r2SCAN+D3(BJ) predicts that Rn (P6$_{3}$/mmc) (at 3 GPa) has a mean atomic volume of 48.3 A^3/atom.

PET-MAD-S 1.6 (machine-learned potential) predicts that SrGaAlTe$_{2}$S$_{2}$ (Pnc2) has a mean atomic volume of 28.9 A^3/atom.

rigid-ion Morse (force field) predicts that CaZn$_{3}$O$_{4}$ (R-3m) has a mean atomic volume of 10.1 A^3/atom.

r2SCAN predicts that LiCaZrAu (F-43m) has a mean atomic volume of 21.4 A^3/atom.

PET-OMat-S (machine-learned potential) predicts that zinc-blende CdTe (F-43m) (+4.5% uniaxial strain along [110]) has a mean atomic volume of 36.9 A^3/atom. In experiments on unstrained CdTe (F-43m), the volume is 34.01 Å³/atom (diffraction).

PBEsol predicts that Nb3FeRh2 (P4/mmm) has a mean atomic volume of 14.8 A^3/atom.

LDA gives NiAsS (Pmn21) a mean atomic volume of 14.9 A^3/atom. Experiment gives NiAsS (P213) a volume of 15.28 Å³/atom (diffraction).

PBEsol predicts that Mo4ZnInC2 (P-6m2) has a mean atomic volume of 13.6 A^3/atom.

PBEsol predicts that AcAgOS (P4/nmm) has a mean atomic volume of 19.2 A^3/atom.

HSE06+D3(BJ) predicts that As$_{4}$Se$_{3}$ (R-3m) (at 3 GPa) has a mean atomic volume of 20.1 A^3/atom.

OFR2 gives TiMoSiGe (Pmm2) a mean atomic volume of 15.2 A^3/atom.

HSE12s+SOC predicts that Mo$_{2}$Ag$_{2}$Cu (I4mm) (at 12 GPa) has a mean atomic volume of 14.4 A^3/atom.

PBEsol gives SrF$_{2}$ (P4$_{2}$/mnm) a mean atomic volume of 19.1 A^3/atom. In experiments on SrF2 (Fm-3m), the volume is 16.26 Å³/atom (diffraction).

PBEsol predicts that TiCuAl$_{4}$ (P3m1) has a mean atomic volume of 15.3 A^3/atom.

PBEsol gives NbCu$_{5}$ (F-43m) (at 6 GPa) a mean atomic volume of 12.1 A^3/atom.

HSE06 gives RbSrRhF6 (P312) a mean atomic volume of 17.5 A^3/atom.

r2SCAN predicts that TiCdGa$_{2}$ (P4/mmm) has a mean atomic volume of 16.7 A^3/atom.

PBEsol predicts that Ga$_{3}$Al$_{2}$BAs$_{6}$ (P3m1) (+1.6% biaxial strain in the (0001) plane) has a mean atomic volume of 21.7 A^3/atom.

PBEsol gives TiMo$_{3}$ (P4/mmm) a mean atomic volume of 15.3 A^3/atom.

MACE-MPA-0 (machine-learned potential) predicts that InAl$_{2}$P$_{3}$ (I-4m2) has a mean atomic volume of 22.5 A^3/atom.

r2SCAN+D3(BJ) predicts that SiSSe (P2$_{1}$/c) has a mean atomic volume of 25.0 A^3/atom.

SevenNet-0 (machine-learned potential) gives ordered Hg$_{0.25}$Cd$_{0.75}$S$_{0.25}$Se$_{0.75}$ (Cm) a mean atomic volume of 29.2 A^3/atom.

vdW-DF3-opt2 gives IrCu$_{2}$Al$_{3}$ (Cmmm) a mean atomic volume of 13.2 A^3/atom.

r2SCAN gives TaO (Fm-3m) a mean atomic volume of 11.1 A^3/atom. Measurements on TaO (Fm-3m) find a volume of 10.81 Å³/atom (diffraction).

HSE06 predicts that Ti$_{2}$RhPtAl$_{2}$ (P-6m2) has a mean atomic volume of 14.8 A^3/atom.

LDA gives MoGaSb (I4mm) a mean atomic volume of 16.6 A^3/atom.

MACE-MPA-0 (machine-learned potential) gives ordered Zr$_{0.5}$Ti$_{0.5}$CoCuIn (P-4m2) a mean atomic volume of 15.3 A^3/atom.

MACE-MPA-0 (machine-learned potential) gives ordered Hf$_{0.5}$Zr$_{1.5}$CAs (P3m1) a mean atomic volume of 16.4 A^3/atom.

r2SCAN gives BaCu$_{2}$Ga (R-3m) a mean atomic volume of 22.5 A^3/atom.

PBEsol predicts that Zr2PtPd (Cmmm) has a mean atomic volume of 18.0 A^3/atom.

HSE12s predicts that NiAu$_{3}$ (P4/mmm) has a mean atomic volume of 15.7 A^3/atom.

mBEEF predicts that SnHfO$_{3}$ (R3m) (-3% biaxial strain in the (0001) plane) has a mean atomic volume of 13.8 A^3/atom.